- zinc-blende cadmium(II) sulfide (110) surface [F4̄3m, #216], 8.3 Å thick layer: GGA-PBEsol electron affinity χ 4.36 eV; vs measured: CdS (P63mc): electron affinity = 4.5 eV (approximate value)
- monoclinic ZrO2 [P21/c], (001) surface, 8.0 Å film: PBE0@PBE electron affinity χ 2.16 eV; vs measured: ZrO2 (phase not stated): electron affinity = 2.07 eV
- indium(II) selenide (InSe), 2D form: r²SCAN electron affinity χ 4.27 eV
- As2 Ga3 Sb1 (010) surface [Imm2, #44], 18.8 Å thick layer: r2SCAN+rVV10 electron affinity χ 4.19 eV
- rock-salt lead monotelluride (001) surface, 9.7 Å thick layer: WC electron affinity χ 3.78 eV; vs measured: PbTe (Fm-3m): electron affinity = 4.6 eV (photoemission)
- trirutile magnesium ditantalate (001) surface, 13.8 Å thick layer: GGA-PBEsol electron affinity χ 4.82 eV
- Hf1 Pt1 S4 [C2/m, #12], 2D form, 2-layer stack: r2SCAN+D3(BJ) electron affinity χ 5.28 eV
- w-boron nitride (101̄0) surface [P6₃mc, #186], 19.9 Å thick layer: GGA-PBE electron affinity χ 2.59 eV; vs measured: BN (cubic, F-43m): electron affinity = -0.3 eV
- magnesium selenide (MgSe), slab cut parallel to the (112̄0) plane, ca. 8 Å thick, outermost selenium exchanged for tellurium: HSE electron affinity χ 3.07 eV
- Cu2WP2Cl2, sheet: r²SCAN (remark: doubtful) electron affinity χ 3.67 eV
- Mo1 S3 Se3 W2 [Cm, #8], 2D form, layer count 1: HSE06@PBE (remark: doubtful) electron affinity χ 3.41 eV
- Ta2O5 [Cmmm], (010) surface, 6.6 Å film: optB88-vdW electron affinity χ 3.96 eV; vs measured: Ta2O5 (phase not stated): electron affinity = 3.2 eV
- Al1 In1 N2 (112̄0) surface [P3m1, #156], 6.6 Å thick layer: HSE06@PBE electron affinity χ 4.16 eV
- K3Sb [P63/mmc], (0001) surface, 10.7 Å film: HSE06@PBE electron affinity χ 1.69 eV; vs measured: K3Sb (hexagonal, P63/mmc): electron affinity = 1.6 eV (n-type photocathode)
- ScSb3Se2Te4, sheet: revPBE (remark: doubtful) electron affinity χ 3.81 eV
- As1 Bi1 Se1 Te2 [R3m, #160], 2D form, layer count 1: PBE+D3(BJ) electron affinity χ 4.33 eV